| Compound | Symmetry | System | expt. | Functional | Remark | Result |
|---|---|---|---|---|---|---|
| monoclinic Cu4Mn2SiGeS8 | Pm, No. 6 | - | - | PBE | - | net magnetic moment μ 0.62 μB/atom |
| cubic ZnMn2Se4 | Fd-3m, No. 227 | - | - | vdW-DF | - | theoretical Eg 0.00 eV |
| Mg5Zn | P2/m | Li substituting for Zn, 1 in 4 | - | WC | doubtful: it includes the strain energy of another functional's geometry | substitutional energy -0.22 eV |
| tetragonal BaSrTi2O6 | P4mm, No. 99 | substitutional Pb impurity at the Sr site (Pb_{Sr}), substituted fraction x = 1/4 | - | RPBE | doubtful: it includes the strain energy of another functional's geometry | substitutional energy 4.39 eV |
| BaLaAuSi3 | Amm2 | Bi substituting for Si (site 1 of 6), 1 in 12 | - | LDA | - | average DOS within approximately ±0.4 eV of the Fermi level 0.507 states/eV per atom |
| tetragonal ordered Sn0.75Si0.25 | P-4m2, No. 115 | - | - | PBEsol | doubtful: the cell and its end members may not have kept one structure | mixing energy relative to Sn and Si in the I41/amd structure 148.3 meV/atom |
| orthorhombic ordered InP0.5As0.5 | Pmn21, No. 31 | - | - | r²SCAN+D3(BJ) | doubtful: it includes the strain energy of another functional's geometry | formation energy -0.35 eV/atom |
| PdNiGeSi | Pmn21 | - | - | PET-OMat-S (machine-learned potential) | - | min. optical phonon freq. at Γ (imag. as negative) 93.14 1/cm |
| monoclinic SnGeSb4Se8 | Cm, No. 8 | freestanding sheet, 2 monolayers | - | PBE+D3(BJ) | - | energy of cleavage 0.44 J m⁻² |
| trigonal ordered SnS1.25Se0.75 | P3m1, No. 156 | freestanding sheet, 1-layer slab | bulk SnS1.25Se0.75 (alloy, P-3m1): optical gap 1.71 eV (300 K, piezoreflectance) | HSE06@PBE | - | theoretical direct gap Eg,dir 1.683 eV |
| tetragonal Fe2CoNi(110) surface | P4/mmm, No. 123 | 8.1 Å thick film | - | LDA | doubtful: it includes the strain energy of another functional's geometry | surface formation energy 2.44 J m⁻² |
| zinc-blende CdTe | - | - | band gap 1.44 eV (β, 300 K) | HSE06@PBE | - | theoretical direct gap Eg,dir 1.258 eV |
| 1T-HfS2 | P-3m1 | - | - | PBE+D3(BJ) | - | CBM effective mass 0.55 mₑ |
| tetragonal NbS2(001) surface | I41/amd, No. 141 | 7.2 Å thick film | - | PBEsol | - | surface formation energy 0.57 J m⁻² |
| NbSSe | R3m | - | - | PBE+D3(BJ) | - | lattice constant a 3.359 angstrom; unit-cell parameter c 18.12 angstrom; density 5.737 g/cm3; average nearest-neighbor distance 2.506 angstrom; average interlayer distance d 6.040 angstrom |
| cubic NbW7C8 | Fm-3m, No. 225 | - | - | PBEsol | - | theoretical Eg 0.00 eV |
| cubic CuCo2S4 | Fd-3m, No. 227 | substitutional P impurity at the S site (P_{S}), with 12.5% phosphorus | - | MS2 | - | average DOS within approximately ±0.4 eV of the Fermi level 0.412 states/eV per atom |
| HfMoN2 | P-6m2 | (11-20) surface, 4.4 Å film | - | PBEsol | - | average DOS within approximately ±0.2 eV of the Fermi level 0.677 states/eV per atom |
| HAlSO | - | freestanding sheet | - | PBE+D4 | - | EA 1.45 eV |
| Cs2O | - | slab model of the (11-20) surface, thickness ≈ 8 Å | - | PBE | - | lattice constant a 7.385 angstrom; b-axis length 7.892 angstrom; average nearest-neighbor distance 2.677 angstrom; geometric thickness (center to center of the outermost atoms) 6.893 angstrom |
| rhombohedral TiOF(0001) surface | R-3m, No. 166 | 17.3 Å thick film | - | MACE-MPA-0 (machine-learned potential) | - | surface formation energy -0.13 J m⁻² |
| hexagonal NbWTe4 | P-6m2, No. 187 | substitutional P impurity at the Te site (P_{Te}) (next to 3 W), substituted fraction x = 1/16 | - | rev-vdW-DF2 | - | lattice constant a 3.587 angstrom; unit-cell parameter c 13.77 angstrom; ⟨d⟩ from the doped site to its 3 NNs 2.423 angstrom; per-atom volume change ΔV/V0 -1.616 % |
| Nb2WMo2 | R-3m | - | - | r2SCAN | - | average DOS within approximately ±0.2 eV of the Fermi level 0.491 states/eV per atom |
| orthorhombic ordered AlAs0.5Sb0.5 | C222, No. 21 | neutral Sb vacancy defect (Vac_{Sb}) (site 1 of 2), periodic cell with 24 atoms | - | PBEsol | - | mean radial shift ⟨Δr⟩ of the defect's first neighbours (negative if inward) -0.252 angstrom; largest host-atom relaxation distance 0.899 angstrom |